Calculated properties

Within SOGGA, tetragonal LaRh2In2B (P4/mmm) is found to have a volume of 18.3 Å³/atom.

rhombohedral CdSnSeTe (R-3m) (same cell size and shape as PbSnSeTe) was studied in DFT-PBEsol, where its calculated energy gap equals 0.00 eV.

Mg2Al3GaO8 (Cm) was studied in DFT-r2SCAN (remark: without LO-TO splitting), where its maximum zone-center phonon frequency (no LO-TO splitting) equals 792 cm⁻¹.

PtAuSn4 (P4/mmm) was studied in DFT-r2SCAN, where its phonon-limited basal-plane resistivity at 300 K equals 24.15 μΩ-cm, its ρph(300 K) along c equals 18.41 μΩ-cm, its EPC constant λ equals 0.643 and its electron mean free path (EMFP) at 300 K equals 6.829 nm.

Within DFT-r2SCAN, rhombohedral Sc3Y2Al2N7 (R-3m) is found to have a formation enthalpy of -1.76 eV per atom.

Heusler ScCu2Ga (Fm-3m) was studied in DFT-PBEsol, where its formation enthalpy equals -0.41 eV per atom.

trigonal Nb3VSi2C2 (P3m1) was studied in DFT-PBEsol, where its formation enthalpy equals -0.62 eV per atom.

cubic YZrSn4 (F-43m) was studied in DFT-r2SCAN, where its formation enthalpy equals 0.06 eV per atom.

Within M06-SX, LaPtI (P-3m1) (+1.5% biaxial strain in the (0001) plane) is found to have a calculated energy gap of 1.30 eV.

cubic LaAgZn2 (F-43m) was studied in MS2, where its density of states within about 0.2 eV of the Fermi energy equals 0.416 states/eV per atom and its Fermi velocity averaged over the Fermi surface equals 5.018 10⁵ m/s.

tetragonal CuGa2AsSe2 (I-4m2) was studied in DFT (LDA), where its lowest optical-branch frequency at the BZ center (negative for an imaginary mode) equals 59.36 cm⁻¹.

Within DFT-r2SCAN, orthorhombic Mg2CdHgS2Se2 (Pmm2) (remark: without LO-TO splitting) is found to have a maximum zone-center phonon frequency (no LO-TO splitting) of 336 cm⁻¹.

Within DFT-PBEsol, hexagonal YAlO3 (yttrium monoaluminate) (P63cm) is found to have an elastic constant C44 of 126.6 GPa, a highest zone-center phonon frequency of the computed cell of 836.8 cm⁻¹, a VRH Poisson's ratio of 0.283, a polycrystalline longitudinal sound velocity of 7.934 km/s, a polycrystalline shear wave velocity of 4.362 km/s and an elastic Debye temperature θD of 639.8 K. When YAlO3 (Pnma) is measured, the longitudinal speed of sound is 8.13 km/s (at room temperature, from the elastic moduli and density). When YAlO3 (perovskite structure, Pnma) is measured, the transverse speed of sound is 4.57 km/s (polycrystal).

Within GLLB-SC, triclinic BeAl2Te3Se (P1) (+3% [100] uniaxial strain, lateral dimensions fixed) is found to have a calculated energy gap of 3.00 eV.

orthorhombic Cu2GeSTe2 (Imm2) (+3% [001] uniaxial strain) was studied in BEEF-vdW, where its volume equals 25.4 Å³/atom.

tetragonal ZrAg5Sb (P4/mmm) was studied in PET-MAD-S 1.6 (machine-learned potential), where its elastic constant C11 equals 71.93 GPa, its elastic constant C12 equals 97.67 GPa, its elastic constant C13 equals 73.18 GPa, its elastic constant C33 equals 104.1 GPa and its elastic constant C44 equals 8.12 GPa.

tetragonal Ti3Au2Ga (P4/mmm) was studied in DFT-r2SCAN, where its density of states within about 0.2 eV of the Fermi energy equals 1.001 states/eV per atom, its polarization-averaged intraband plasma energy equals 5.054 eV, its bare in-plane plasma frequency ωp,ab equals 5.772 eV, its mean ρ0 × λ over crystal directions equals 8.216 10⁻¹⁶ Ω m², its ρ0λ within the basal plane equals 6.220 10⁻¹⁶ Ω m² and its ρ × λ parallel to the c axis equals 22.95 10⁻¹⁶ Ω m².

orthorhombic SiH3Cl (silyl chloride) (Cmc21) (at 4 gigapascals) was studied in rVV10, where its volume equals 12.4 Å³/atom.

D022 MoNi3 (I4/mmm) was studied in SCAN+rVV10, where its density of states within about 0.2 eV of the Fermi energy equals 0.687 states/eV per atom and its Fermi velocity averaged over the Fermi surface equals 3.324 10⁵ m/s.

Within DFT-HSE06, triclinic Mg3Hf4Zr2 (P-1) is found to have a formation enthalpy of 0.03 eV per atom.

Within DFT-r2SCAN, alpha-W2C (P-3m1) is found to have a density of states within about 0.2 eV of the Fermi energy of 0.456 states/eV per atom and a Fermi velocity averaged over the Fermi surface of 7.081 10⁵ m/s.

Within SevenNet-0 (machine-learned potential), CsKTa2O6 (Fm-3m) is found to have a volume of 13.7 Å³/atom.

Within DFT-PBEsol, cubic TiCu3 (Fm-3m) is found to have a density of states within about 0.2 eV of the Fermi energy of 0.731 states/eV per atom, a Fermi velocity averaged over the Fermi surface of 3.340 10⁵ m/s, an arithmetic mean of the Voigt and Reuss shear moduli of 45.08 GPa, a Young's modulus E in the Hill approximation of 123.7 GPa, an elastic constant C11 of 175.9 GPa and an elastic constant C12 of 153.4 GPa.

tetragonal Mg4ZnSe5 (I-4m2) was studied in SevenNet-l3i5 (machine-learned potential), where its elastic constant C44 equals 25.14 GPa, its VRH Poisson's ratio equals 0.325, its polycrystalline longitudinal sound velocity equals 4.459 km/s, its polycrystalline shear wave velocity equals 2.269 km/s and its elastic Debye temperature θD equals 254.4 K.